Simulation summary

crystal & symmetry & system & functional & remark & result & measured \\
\hline
Hf2Sn2PtSe10 & - & As substituting for Se (site 3 of 10) in a sheet, 5% As & r2SCAN & - & height between the outermost atoms 3.491 Å; mean distance from the doped site to its 3 nearest neighbours 2.723 Å; change in area per atom -0.579 % & - \\
Al$_{2}$CS & No. 122 & - & r²SCAN+D3(BJ) & doubtful: it includes the strain energy of another functional's geometry & formation energy -0.78 eV/atom & - \\
AuCu & R-3m & - & r2SCAN & - & volume 14.8 Å³/atom & AuCu (P4/mmm): volume 14.39 Å³/atom (diffraction) \\
Rh$_{2}$NiSn(110) slab & No. 225 & 8.6 Å film & PBEsol & - & density of states within about 0.2 eV of the Fermi level 1.248 states/eV per atom; spin polarisation near the Fermi level -58.11 %; largest spin moment on one atom 0.723 μB & - \\
TiNb2Mo3 & Amm2 & (110) surface, 7.8 Å film & HSE06 & doubtful: it includes the strain energy of another functional's geometry & surface energy 2.92 J/m2 & - \\
BaLa$_{2}$SnO$_{6}$(001) slab & No. 14 & 8.7 Å film & r2SCAN & - & ionization potential 3.98 eV & - \\
AlCu & - & thin (010)-oriented layer, about 8 Å thick (on the ordered crystal's own axes), with Ti for the outermost Al & HISS & - & work function 4.66 eV & - \\
LuAl$_{3}$C$_{3}$ & No. 194 & neutral vacancy on the Lu sublattice, 56-atom cell, from the pure elements & PBEsol & doubtful & formation energy 6.41 eV & - \\
Sn$_{5}$GeSe$_{6}$(010) slab & No. 12 & 18.7 Å film & PBEsol & - & theoretical band gap 0.00 eV & - \\
TiNb$_{2}$C & No. 194 & - & SevenNet-0 (machine-learned potential) & - & bulk modulus 175 GPa & - \\
RhAu$_{8}$(001) slab & No. 139 & 6.1 Å film & PBEsol & - & work function 5.42 eV & - \\
BeSe2 & Pa-3 & - & MACE-MPA-0 (machine-learned potential) & - & volume 17.7 Å³/atom & - \\
LaIrSbO & P4/nmm & - & TM & doubtful: it includes the strain energy of another functional's geometry & formation energy -1.81 eV/atom & - \\
CdSnS$_{2}$ & No. 186 & - & HISS & - & theoretical smallest direct gap 2.326 eV & - \\
Hf$_{2}$Ti$_{2}$Cr$_{3}$N$_{7}$ & No. 160 & - & MACE-MPA-0 (machine-learned potential) & - & bulk modulus 233 GPa & - \\
WTi2SnS8 & C2/m & neutral Sn-on-Ti antisite, 36-atom cell & r²SCAN+SOC & - & density of states within about 0.4 eV of the Fermi level 0.319 states/eV per atom & - \\
La$_{3}$Ni$_{8}$Au & No. 8 & neutral vacancy on the La sublattice (next to 3 Au, 1 La and 12 Ni), 36-atom cell, from the pure elements & PET-OMat-S (machine-learned potential) & doubtful: a label or description may not fit the structure that was computed & formation energy 1.36 eV & - \\
SrMgHfPt$_{2}$(100) slab & No. 119 & 4.3 Å film & PBEsol & doubtful & density of states within about 0.2 eV of the Fermi level 0.915 states/eV per atom & - \\
HfTaNb$_{2}$C$_{4}$(11-20) slab & No. 160 & 7.9 Å film & HSE06 & - & density of states within about 0.2 eV of the Fermi level 0.237 states/eV per atom & - \\
Mn$_{3}$Sb$_{2}$(10-11) slab & No. 166 & 4.5 Å film & vdW-DF-cx+SOC & doubtful & density of states within about 0.2 eV of the Fermi level 0.799 states/eV per atom; largest spin moment on one atom 3.036 μB; largest orbital moment on one atom, in size 0.041 μB & - \\
LiCd$_{2}$GaSeS$_{3}$ & No. 8 & - & r²SCAN-L & - & volume 23.5 Å³/atom & - \\
Sr$_{6}$N$_{2}$OF$_{3}$ & No. 12 & neutral Cu in an interstitial position, 36-atom cell & r²SCAN+D3(BJ)-ATM & - & density of states within about 0.4 eV of the Fermi level 0.113 states/eV per atom & - \\
metacinnabar (HgS) & - & Ni-for-Hg substitution, 1 in 16 & r2SCAN & doubtful: the run may have ended in a false, metastable or unconverged electronic or spin state & net spin moment of the cell 2.074 μB & - \\
TiNb$_{2}$Ru$_{3}$ & No. 123 & - & PBEsol & - & elastic constant C33 339.1 GPa; elastic constant C44 79.59 GPa; Poisson's ratio (Hill average) 0.355; longitudinal speed of sound in a polycrystal 5.988 km/s; transverse speed of sound in a polycrystal 2.836 km/s; elastic Debye temperature 385.2 K & - \\
CaCuO$_{2}$ & No. 65 & - & r²SCAN+rVV10 & - & formation energy -1.95 eV/atom & - \\
Mn2Cl2BrI & Cm & neutral I vacancy, 24-atom cell, from the pure elements & mBEEF & doubtful: it includes the strain energy of another functional's geometry & formation energy 2.47 eV & - \\
CsLiI2 & Immm & (001) surface, 8.6 Å film & r2SCAN & - & surface energy 0.17 J/m2 & - \\
LiIO$_{3}$(10-10) slab & No. 173 & 9.4 Å film & PBEsol & - & ionization potential 6.52 eV & - \\
MgAgCu$_{2}$ & No. 139 & - & r2SCAN & - & theoretical band gap 0.00 eV & - \\
Cd3ZnS3Te & Cm & (010) surface, 8.3 Å film & LDA & - & ionization potential 6.01 eV & - \\
2H-YCuO$_{2}$ & - & Ti-for-Y substitution, 1 in 8 & r2SCAN & - & net spin moment of the cell 1 μB; largest spin moment on one atom 0.795 μB & - \\
ZrSeTe & No. 12 & nanosheet, 2 layers & HSE06+D3(BJ) & - & electron affinity 4.94 eV & - \\